According to DFT-r2SCAN, gamma-AgMgSb (biaxially strained by +2.4% in the (001) plane) has a lowest optical phonon at the zone centre (negative if imaginary) of 123.0 cm⁻¹. According to MACE-MPA-0 (machine-learned potential), CoPtSi<sub>2</sub> (cobalt platinum silicide) in P2<sub>1</sub> has a lowest optical phonon at the zone centre (negative if imaginary) of 80.14 cm⁻¹. At the DFT-r2SCAN level, LaSi (lanthanum silicide) in Cmcm (same cell size and shape as YbSi) shows a lowest optical phonon at the zone centre (negative if imaginary) of 109.7 cm⁻¹. According to DFT-PBEsol, ordered GaP<sub>0.5</sub>As<sub>0.5</sub> in P3m1 (biaxially strained by +1.6% in the (0001) plane) has a lowest optical phonon at the zone centre (negative if imaginary) of 64.65 cm⁻¹. According to DFT-r2SCAN, AlBP2 in R3m has a lowest optical phonon at the zone centre (negative if imaginary) of 146.4 cm⁻¹. At the DFT-PBEsol level, ordered Sn<sub>0.5</sub>Si<sub>0.5</sub>C in P-4m2 (+1% (100) biaxial strain, out-of-plane dimension fixed) shows a lowest optical phonon at the zone centre (negative if imaginary) of 228.7 cm⁻¹, a mean electronic relative permittivity of 8.629 and a long-wavelength refractive index (mean over directions) of 2.938. At the SevenNet-l3i5 (machine-learned potential) level, Pb<sub>2</sub>SnTiO<sub>6</sub> (lead tin titanium oxide) in Pmm2 (same cell size and shape as Ba<sub>2</sub>SnTiO<sub>6</sub>) shows a lowest optical phonon at the zone centre (negative if imaginary) of -147.9 cm⁻¹. According to PET-OMat-S (machine-learned potential), ordered AlP<sub>0.75</sub>As<sub>0.25</sub> in Amm2 (-3.6% (001) biaxial strain, out-of-plane dimension fixed) has a lowest optical phonon at the zone centre (negative if imaginary) of 58.29 cm⁻¹. At the DFT (LDA) level, TlBiTe<sub>2</sub> (thallium bismuth telluride) in R-3m shows a lowest optical phonon at the zone centre (negative if imaginary) of 54.09 cm⁻¹. At the PET-OMat-S (machine-learned potential) level, the Sm-Y-Cd-Zn compound Sm<sub>2</sub>YCdZn<sub>4</sub> in R-3m shows a lowest optical phonon at the zone centre (negative if imaginary) of 62.41 cm⁻¹. According to PET-MAD-S 1.6 (machine-learned potential), Zr<sub>5</sub>Al<sub>2</sub>C<sub>3</sub> (zirconium aluminum carbide) in R-3m has a lowest optical phonon at the zone centre (negative if imaginary) of 59.54 cm⁻¹. At the DFT-PBEsol level, NaCO2 in P21/c shows a lowest optical phonon at the zone centre (negative if imaginary) of 56.31 cm⁻¹, a mean electronic relative permittivity of 2.359 and a long-wavelength refractive index (mean over directions) of 1.536. As measured, it has a refractive index of 1.592 (at 589 nm, greatest principal value).